First-principles data

compound  symmetry  system  theory  remark  result  experiment
trigonal CaMg2As2  P-3m1  -  DFT-PBEsol  without LO-TO splitting  highest phonon wavenumber at q = 0 (without LO–TO splitting) 278 cm-1  -
AlB2-type zirconium diboride  -  -  DFT-PBEsol  -  θ_D from the mean sound velocity 946.6 K  Debye temperature = 585 K
TiCu  P3m1  -  DFT (LDA)  doubtful: it relaxed to a cell whose proportions differ from the given one's by over 8%  average volume per atom 13.4 Å3/atom  TiCu (P4/mmm): volume = 14.08 Å³/atom (diffraction)
WMo2  I4/mmm  -  DFT-PBE  -  density of electronic states g(E) within roughly 0.2 eV on either side of the Fermi level 0.570 states/eV per atom; average v_F 7.022 10⁵ m/s  -
cubic HfPdSi  F-43m  -  DFT-PBEsol  without LO-TO splitting  highest phonon wavenumber at q = 0 (without LO–TO splitting) 272 cm-1  -
AlBAs2  R3m  -2.25% biaxial strain in the (0001) plane  DFT-PBEsol  -  out-of-plane strain ε_⊥ for the (0001) orientation 0.907 %  -
kotulskite (palladium monotelluride)  -  -  PET-OMAD-S (machine-learned potential)  -  minimum optical phonon frequency ω_min at the Γ point (imaginary modes negative) 83.59 cm-1  -
cubic AuGa2  Fm-3m  -  vdW-DF-C09  -  average volume per atom 19.5 Å3/atom  volume = 18.57 Å³/atom (diffraction)
AlTi  P63/mmc  -  DFT-r2SCAN  -  θ_D from the mean sound velocity 491.2 K  -
B2 PdCu  -  +2% uniaxial strain along [110], other dimensions held  MEAM (force field)  without LO-TO splitting  highest phonon wavenumber at q = 0 (without LO–TO splitting) 177 cm-1  -
rhombohedral LAO  R-3c  at 1.5 GPa  PET-OMAD-S (machine-learned potential)  -  average volume per atom 10.9 Å3/atom  LaAlO3 (R-3c) at ambient pressure: volume = 10.85 Å³/atom (diffraction)
wurtzite magnesium selenide  P63mc  -  HSE06@PBE  -  computed bandgap energy 3.57 eV  MgSe (zinc blende, F-43m): band gap = 4.05 eV (300 K)